DFT results

MgCN2 (space group R-3m, No. 166) by r2SCAN+rVV10 => εs 7.8
SrZn2O3 (space group Cmc21, No. 36) by HSE06 => εs 9.4
Li7W5O16 (space group P1, No. 1) by r2SCAN+U+rVV10, with HSE06's ε∞ => εs 20.8
BaY2O4 (space group Pnma, No. 62) by PBE0 => εs 17.9
orthorhombic Sr2ScGaO5 by r2SCAN => εs 15.7
chalcopyrite AgAlTe2 by B3LYP => εs 9.5
MgHgTe2 (space group R3m) by HSEsol => εs 11.8
InSe (space group R3m) by HSE06+D3 => εs 9.7 [experimental value: static permittivity = 7.6 (layered, along c, reflectivity)]
wurtzite MgTe by HSEsol => εs 7.4 [experimental value: static permittivity = 6.1 (β, wurtzite)]
Cd2V2O7 (space group C2/m, No. 12) by r2SCANh => εs 11.6
CaMg2F6 (space group C2/m, No. 12) by r2SCAN => εs 6.1
Na2Ti6O13 (space group C2/m, No. 12) by r2SCANh => εs 35.4
LuZnGaO4 (space group P2/m, No. 10) by r2SCANh => εs 12.6
V3MoO6 (space group R3) by r2SCAN+U+rVV10, with HSE06's ε∞ => εs 14.4
Gd3InO6 (space group R-3) by r2SCAN+rVV10, with HSE06's ε∞ => εs 12.1
KPbIO6 (space group P312) by HSE06 => εs 7.9
Mg3Si9B36C (space group R3m, No. 160) by r2SCAN => εs 20.3
Hf3TiSn4O12 (space group Pm, No. 6) by r2SCANh => εs 25.1
Sr2Ti6O11N2 (space group C2/m, No. 12) by r2SCANh => εs 39.6
Li2TiN2 (space group P-3m1, No. 164) by r2SCAN => εs 153.4
Sr6CaHf(BO3)6 (space group R-3, No. 148) by r2SCANh => εs 11.4
spinel CdRh2O4 by r2SCANh => εs 9.9
In3GaSb4 (space group P-43m, No. 215) by HSEsol => εs 15.8
CaY2Te4 (space group P2/m, No. 10) by HSE06 => εs 14.1
KNbS5 (space group P21/c) by r2SCANh => εs 9.2
NdBiO2Cl2 (space group P4mm, No. 99) by r2SCANh => εs 25.1
GaAlN2 (space group Pna21, No. 33) by r2SCAN => εs 9.0
Li3V4O12 (space group P1, No. 1) by r2SCAN, with HSE06's ε∞ => εs 31.9
SrCu3Sn4O12 (space group Im-3, No. 204) by r2SCAN+U, with HSE06's ε∞ => εs 12.2
MgZnO2 (space group P3m1, No. 156) by HSE06 => εs 6.9
chalcopyrite MgSnAs2 (space group I-42d) by r2SCANh => εs 11.4
Ba(IO3)2 (space group C2/c, No. 15) by r2SCANh => εs 9.4